DFT results

At the PBE level, rhombohedral RbUSe2 (R-3m, no. 166) shows a cell volume per atom of 31.6 Å^3/atom.

At the r2SCAN level, cubic LaCuO3 (Im-3, no. 204) shows a cell volume per atom of 11.4 Å^3/atom. As measured, LaCuO3 (P4/mmm) has a volume of 11.59 Å³/atom (diffraction).

According to r2SCAN+rVV10, orthorhombic Tl3MnBr5 (Cmcm, no. 63) has a cell volume per atom of 30.2 Å^3/atom.

According to r2SCAN, tetragonal Ti5Ni3 (I4/mcm, no. 140) has a cell volume per atom of 14.3 Å^3/atom.

According to PBE, orthorhombic Gd3Zn11 (Immm, no. 71) has a cell volume per atom of 18.3 Å^3/atom. Measurements on it find a volume of 18.25 Å³/atom (diffraction).

At the r2SCAN level, CsNbTe3 (P63mc) shows a cell volume per atom of 37.6 Å^3/atom.

At the r2SCAN level, tetragonal NaMgSb (P4/nmm, no. 129) shows a cell volume per atom of 27.4 Å^3/atom. In the lab, it shows a volume of 27.57 Å³/atom (diffraction).

At the r2SCAN+U level, monoclinic ZnCo(SeO3)2 (C2, no. 5) shows a cell volume per atom of 16.5 Å^3/atom.